ordered Sn0.5Si0.5O2 in No. 7, under biaxial strain of +4.5% in the (001) plane / PET-OMAD-S (machine-learned potential) / atomic volume 18.3 Å^3/atom
ordered Ta0.5Nb0.5ZrSi2 in No. 47 / DFT (PBEsol) / density 7.177 g/cm³ / mean distance to the closest neighbouring atom 2.653 Å / unit-cell parameter a 3.707 Å / unit-cell parameter b 4.671 Å / cell length c 7.598 Å / avg. NN distance at the Ta site (12 neighbors) 2.880 Å
Au in Fm-3m / DFT (PBE) / atomic volume 17.9 Å^3/atom; vs lab value: volume 16.96 Å³/atom (diffraction)
Fe3Co2Mn in P4/mmm, -2% biaxial strain in the (001) plane / DFT (PBE) / DOS near EF (about ±0.2 eV) 0.933 states/eV per atom / spin polarisation of the electronic states near the Fermi level 2.24 % / maximum site-projected spin moment 2.728 μ_B / E(ε) − E(0) 6.655 meV per atom / mean in-plane stress σ∥ (positive = tensile) -4.250 GPa
Li4NiHg2Sn in No. 160 / PET-OMat-S (machine-learned potential) / formation energy -0.32 eV/atom
trirutile Cr2TeO6, (001) plane strained biaxially by +1.5%, remaining dimensions unchanged / DFT (PBE) (remark: not the ground state; doubtful) / E(ε) − E(0) 5.592 meV per atom
GeSc2SeTe3 in No. 44 / DFT (PBE) / harmonic average of the effective mass of holes over crystal directions 0.402 m0
γ-TiCu in No. 129, at 6 gigapascals / DFT (PBE) / ΔV/V -4.110 %
Ge2TiSiN4 in I-4 / DFT (PBE) / formation energy -0.31 eV/atom
KH2PO3S in No. 8, (100) plane strained biaxially by +3%, remaining dimensions unchanged / rSCAN (remark: doubtful) / harmonic average of the effective mass of holes over crystal directions 8.188 m0
ordered Hf0.5Zr0.5WMo in No. 44 / PET-MAD-S 1.6 (machine-learned potential) / atomic volume 18.2 Å^3/atom
Mo2NiP in No. 12 / DFT (PBE) / unit-cell parameter a 11.31 Å / unit-cell parameter b 8.532 Å / cell length c 4.785 Å / conventional-cell β 113.8 degrees
InAl2As2Sb in No. 8 / DFT (PBEsol) / electron effective mass 0.05 m0
ordered MgS0.5Se0.5 in No. 123 / WC / harmonic average of the effective mass of holes over crystal directions 0.409 m0
ordered Ge0.75Si0.25O2 in No. 10, under biaxial strain of +1.6% in the (010) plane / DFT (PBEsol) / first-shell O bond distance (max.) 1.968 Å / strain perpendicular to the (010) plane -0.912 %
alpha-quartz SiO2 in P3221, -0.5% biaxial strain in the (0001) plane / Tersoff (force field) / atomic volume 13.7 Å^3/atom; vs lab value: unstrained SiO2 (P3221): volume 13.03 Å³/atom (diffraction)
ordered PbZr0.5Ti0.5O3 in No. 123 / DFT (PBEsol) / theoretical Eg^dir 2.176 eV
ThPd2Si2 in No. 139 / DFT (PBEsol) / theoretical energy band gap 0.00 eV
HfZr2TiN4 in C2/m, +2% uniaxial strain along [001], other dimensions held / DFT (PBEsol) / DOS near EF (about ±0.2 eV) 0.370 states/eV per atom / E(ε) − E(0) 6.060 meV per atom / uniaxial stress (tension positive) 8.749 GPa
HfNb in No. 221 / DFT (PBE) / DOS near EF (about ±0.2 eV) 1.881 states/eV per atom / Fermi velocity averaged over the Fermi surface 4.337 10⁵ m/s
SnGe in F-43m / LDA+SOC (remark: doubtful) / DOS near EF (about ±0.2 eV) 0.040 states/eV per atom
zinc-blende Si0.5Sn0.5, uniaxially strained by +2% along [111], zero transverse strain / PET-OMat-S (machine-learned potential) / E(ε) − E(0) 3.652 meV per atom / uniaxial stress (tension positive) 2.076 GPa
TiTaSi4 in F222, at 8 GPa / RPBE / DOS near EF (about ±0.2 eV) 0.249 states/eV per atom
alpha-MgCl2 in No. 166 / r2SCAN+D4 / atomic volume 22.3 Å^3/atom; vs lab value: volume 21.88 Å³/atom (diffraction)